With r2SCAN, from the Fermi surface, we obtain for trigonal palladium ditelluride (space group P-3m1) an average plasma frequency (r2SCAN) of 5.60 eV. As measured, PdTe2 (P-3m1) has a plasma energy of 4.5 eV (roughly, in the basal plane, at a low temperature, from the optical conductivity's spectral weight, on a single crystal).